First-principles data

1. SnBrI (Pnma): DFT (LDA) bulk modulus K 20 GPa
2. IrRuNiSi3 (Pm): DFT-PBEsol volume 12.6 A^3/atom
3. Mn3Fe3Pt2Ni2 (P4mm), at 3 GPa: GAM net spin moment 2.15 μB/atom
4. Cd4Hg2S5Se (P3m1): Stillinger-Weber (force field) volume 25.4 A^3/atom
5. KO3Br (P2_1/m): DFT-PBEsol minimum optical phonon frequency ω_min at the Γ point (imaginary modes negative) 46.89 1/cm, one-third of the trace of the high-frequency dielectric tensor 2.605, isotropically averaged refractive index n(λ → ∞) 1.614 [expt.: KO3Br (rhombohedral, R3m): refractive index = 1.68 (single crystal, at 589 nm, in the basal plane)]
6. Ti5Mo2 (I4/mmm): hybrid DFT (HSE06) volume 16.7 A^3/atom
7. Lu2SiSe (R-3m): DFT (r2SCAN) crystal density 8.235 g/cm3, mean nearest-neighbor separation 2.813 Å, unit-cell parameter a 4.005 Å, cell length c 19.90 Å, average distance from the Lu site to its 6 nearest neighbors 2.847 Å
8. Co2Pd2Si (Cmmm): MVS calculated electronic band gap 0.00 eV
9. HfNbCGe (P-3m1), +2.4% biaxial strain in the (11-20) plane: DFT (r2SCAN) volume 15.5 A^3/atom
10. M-Nb2O5, +2% axial strain in the [110] direction: DFT-PBEsol minimum optical phonon frequency ω_min at the Γ point (imaginary modes negative) 34.85 1/cm
11. C6Cl4S4 (P21/c), -1.2% uniaxial strain along [001]: HSE06+D3(BJ) volume 19.9 A^3/atom
12. UFeGa5 (P4/mmm), +3% axial strain in the [110] direction: mBEEF (remark: doubtful) calculated electronic band gap 0.00 eV [expt.: unstrained UFeGa5 (P4/mmm): band gap = 0 eV (a metal, no gap)]